Within DFT-LDA, SrCaCl2 in R-3m is found to have a mean atomic volume of 33 A^3/atom.

Within DFT (PBEsol), W2Co6AlCu3 in #107 is found to have a mean atomic volume of 12 A^3/atom.

C in Fd-3m was studied in AM05, where its mean atomic volume equals 6 A^3/atom. In the lab, C (Fd-3m) shows a volume of 5.67 Å³/atom (293 K, diffraction).

V7Cr in #115 was studied in r2SCAN meta-GGA, where its mean atomic volume equals 13 A^3/atom.